PET-OMat-S (machine-learned potential) predicts that YCu2ScO4 (space group #164) (remark: without LO-TO splitting) has a highest optical phonon frequency at Γ of 712 cm-1. r²SCAN predicts that Pd3Zr (space group #139) has an E_form of -0.80 eV/atom. Measurements on Pd3Zr (P63/mmc) find a formation enthalpy of -338 kJ/mol. r2SCAN+rVV10 predicts that r-BN (space group R3m) has a lattice parameter along the a axis of 2.502 Å, a c-axis lattice parameter of 9.681 Å, a density of 2.355 g/cc, a mean NN distance of 1.445 Å, a shortest center-to-vertex distance in the N coordination polyhedron of 1.445 Å and a longest N bond length in the first coordination shell of 1.445 Å. Experimentally, it has a = 2.504, c = 10 Å (r-BN, 298 K, X-ray structural analysis) and a density of 2.25 g/cm³ (rhombohedral). r2SCAN+D3(BJ) predicts that Pt2ZrS5Se (space group #156) has a minimum optical phonon frequency ω_min at the Γ point (imaginary modes negative) of 27.68 cm-1. HSE06 gives GePb2Si2C4Sn (space group #1) a harmonic average of the effective mass of holes over crystal directions of 0.199 m₀. PBEsol predicts that Mg3Zn3SiO8 (space group C2/m) has a bulk modulus B of 161 GPa. PBEsol+D3(BJ) gives NaGeO6I (space group P312) an effective mass of electrons of 0.53 m₀. PBEsol predicts that Co2FeAl (space group Fm-3m) (-3.6% uniaxial strain along [001]) (remark: without LO-TO splitting) has a highest optical phonon frequency at Γ of 375 cm-1. r²SCAN gives Pd3W2MoHf6 (space group #65) a calculated band gap of 0.00 eV. r2SCAN+D3(BJ) predicts that MoW3S2Se6 (space group #156) (+1.5% biaxial strain in the (0001) plane) has an average volume per atom of 20.3 Å³/atom. HSE06 predicts that MgCdSSe (space group P3m1) has a calculated band gap of 2.41 eV. PBEsol gives Tl8PdNi3 (space group #221) a minimum optical phonon frequency ω_min at the Γ point (imaginary modes negative) of 31.92 cm-1. CAM-B3LYP+SOC predicts that Cd3MgS2Se2 (space group #160) has a calculated band gap of 4.20 eV. LDA predicts that ZnFeLa2O6 (space group #148) has a total magnetic moment per atom of 0.20 μB/atom. rSCAN gives Li2KAs (space group #59) an average volume per atom of 23.4 Å³/atom. PET-OMAD-S (machine-learned potential) predicts that HgZnTe2 (space group I-42d) has a minimum optical phonon frequency ω_min at the Γ point (imaginary modes negative) of 25.07 cm-1.